{"formula": "Ge1 Mn1 Ti1", "sg": "Ima2", "xc": "PBE", "magnetic moment [μB per atom]": 0.42}
{"formula": "Ge8 S3 Se4 Te1", "sg": "Pm", "case": "sheared by +1.5% between the [001] and [010] axes", "xc": "rev-vdW-DF2", "average nearest-neighbor distance ⟨d_NN⟩ [Å]": 2.533, "minimum first-shell coordination distance d_min of Ge [Å]": 2.437, "distance from germanium to the furthest atom in its first coordination sphere [Å]": 2.811}
{"formula": "C2 Si1 Zr1", "sg": "P3m1", "xc": "PBE", "remark": "doubtful: it includes the strain energy of another functional's geometry", "ΔH_f [eV atom⁻¹]": -0.06}
{"formula": "Pb1 Te2 Zn1", "sg": "R3̄m", "case": "pressurized to 4 GPa", "xc": "r2SCAN", "relative change in volume ΔV/V_0 [%]": -6.642}
{"formula": "Al1 Ga2 Sb3", "sg": "P3m1", "xc": "r2SCAN", "atomic volume [A^3/atom]": 29.0}
{"formula": "Al4 C5 Zr2", "sg": "R3̄m", "case": "(0001) in-plane biaxial strain of +0.75%", "xc": "PET-MAD-S 1.6 (machine-learned potential)", "atomic volume [A^3/atom]": 12.2, "expt.": "unstrained Al4 C5 Zr2 (R3m): volume = 11.86 Å³/atom (diffraction)"}
{"formula": "B2 LiMg", "sg": "Pm3̄m", "xc": "PET-OMAD-S (machine-learned potential)", "remark": "without LO-TO splitting", "highest Γ-point phonon frequency [cm-1]": 322}
{"formula": "B1 Co1", "sg": "Pnma", "case": "pressurized to 5 GPa", "xc": "r2SCAN", "temperature of fusion (T_fus) [K]": 1924, "expt.": "B1 Co1 (Pnma) at ambient pressure: melting point = 1733 K"}
{"formula": "La2 Mo1 N2 O2", "sg": "P6̄m2", "case": "pressurized to 10 GPa", "xc": "PBE", "magnetic moment [μB per atom]": 0.14}
{"formula": "FeSb2", "sg": "Pnnm", "case": "-0.75% biaxial strain in the (010) plane", "xc": "PBEsol", "atomic volume [A^3/atom]": 19.1, "expt.": "unstrained FeSb2 (Pnnm): volume = 20.32 Å³/atom (diffraction)"}
{"formula": "Pb3ZrHf2O9", "sg": "P4/mmm", "xc": "HSE03", "calculated E_g^dir [eV]": 3.304}
{"formula": "Hf1 Pt1 Si1", "sg": "Pnma", "xc": "PBEsol", "remark": "without LO-TO splitting", "highest Γ-point phonon frequency [cm-1]": 394}
{"formula": "Ca1 Ge1 P2", "sg": "P3m1", "xc": "PET-OMat-S (machine-learned potential)", "Hill-averaged shear modulus G_H [GPa]": 6.48, "modulus of elasticity (Hill average) [GPa]": 18.42, "elastic stiffness c11 [GPa]": 43.25, "elastic stiffness c12 [GPa]": 30.97, "elastic stiffness c13 [GPa]": 29.76, "elastic stiffness c33 [GPa]": 111.2}
{"formula": "antifluorite Na2S", "sg": "Fm-3m", "case": "+0.5% biaxial strain in the (001) plane", "xc": "GW (G0W0 from PBE)", "calculated electronic band gap [eV]": 4.13}
{"formula": "double perovskite Ba2MnWO6", "sg": "Fm-3m", "xc": "r2SCAN", "largest local spin magnetic moment μ_spin [μB]": 4.500, "expt.": "ordered moment = 4.5 μB (for Mn, give or take 0.1, at 2 K, by neutron diffraction, on a powder)"}
{"formula": "Ca2 O4 Ru1", "sg": "Cmce", "xc": "PBEsol", "remark": "doubtful", "atomic volume [A^3/atom]": 12.2, "expt.": "Ca2 O4 Ru1 (Pbca): volume = 12.69 Å³/atom (diffraction)"}
{"formula": "SiO2", "sg": "P6222", "case": "-3% biaxial strain in the (0001) plane, other dimensions held", "xc": "PET-OMat-S (machine-learned potential)", "E_strain [meV/atom]": 22.26, "direction-averaged in-plane stress σ_ip (positive for tension) [GPa]": -8.768}
{"formula": "Al1 N2 Sc1", "sg": "P4/mmm", "xc": "PBEsol", "remark": "doubtful", "wavenumber of the lowest-lying optical phonon at the Brillouin zone centre (negative if imaginary) [cm-1]": 206.9}
{"formula": "B1 La1 N2", "sg": "P1̄", "case": "(010) in-plane biaxial strain of -1.5%", "xc": "PBEsol", "remark": "doubtful", "hole effective mass m_h* harmonically averaged over directions [mₑ]": 1.464}
{"formula": "Hf1 N1 Ti1", "sg": "Pm", "xc": "PET-OMat-S (machine-learned potential)", "remark": "without LO-TO splitting", "highest Γ-point phonon frequency [cm-1]": 575}
{"formula": "6H-SiC", "sg": "P63mc", "case": "started as P63mc", "xc": "PBE", "calculated electronic band gap [eV]": 2.02, "expt.": "band gap = 3.0 eV (6H, indirect)"}
{"formula": "Al1 O3 Y1", "sg": "P3m1", "case": "(0001) in-plane biaxial strain of +2%", "xc": "PET-OMat-S (machine-learned potential)", "E_strain [meV/atom]": 8.286, "direction-averaged in-plane stress σ_ip (positive for tension) [GPa]": 5.085}
{"formula": "ZrHfSi2", "sg": "Pmmm", "xc": "PW91", "remark": "doubtful: it includes the strain energy of another functional's geometry", "ΔH_f [eV atom⁻¹]": -0.49}
{"formula": "In1 O6 P1 Sr2", "sg": "Fm3̄m", "xc": "PBEsol", "remark": "without LO-TO splitting", "highest Γ-point phonon frequency [cm-1]": 831}
{"formula": "Ba1 I2", "sg": "R3̄m", "xc": "rVV10", "ΔH_f [eV atom⁻¹]": -2.11, "expt.": "Ba1 I2 (Pnma): formation enthalpy = -602 kJ/mol, or -2.08 eV/atom (298 K)"}
{"formula": "TiWS2Se2", "case": "sheet", "xc": "PBE", "remark": "doubtful: it includes the strain energy of another functional's geometry", "ΔH_f [eV atom⁻¹]": -0.82}
{"formula": "Cd1 Te2 Zn1", "sg": "P3m1", "xc": "HSE06@PBE", "calculated electronic band gap [eV]": 1.61}
{"formula": "I2 Sr1", "sg": "Fm3̄m", "case": "+3% equibiaxial strain in (001), other strain components zero", "xc": "SevenNet-0 (machine-learned potential)", "E_strain [meV/atom]": 11.38, "direction-averaged in-plane stress σ_ip (positive for tension) [GPa]": 1.290}
{"formula": "Mn3 O8 V1", "sg": "C2/m", "xc": "PBE", "remark": "doubtful", "average distance from the V site to its 6 nearest neighbors [Å]": 1.901}
{"formula": "Cd1 Mg1 S2", "sg": "P3m1", "case": "uniaxial [112̄0] strain of +3%", "xc": "PBE", "unit-cell parameter a [Å]": 4.107, "unit-cell parameter c [Å]": 6.612, "ρ_calc [g/cm³]": 3.382, "average nearest-neighbor distance ⟨d_NN⟩ [Å]": 2.495, "minimum first-shell coordination distance d_min of S [Å]": 2.473, "distance from sulfur to the furthest atom in its first coordination sphere [Å]": 2.565}
{"formula": "Ta2Mo2Se5Te3", "sg": "P3m1", "xc": "PBE+D3(BJ)", "calculated electronic band gap [eV]": 0.00}
{"formula": "Li2 Nb1 O6 Ta1", "sg": "R3̄", "case": "(0001) in-plane biaxial strain of -2.4%", "xc": "PBEsol", "E_strain [meV/atom]": 10.37, "direction-averaged in-plane stress σ_ip (positive for tension) [GPa]": -6.286}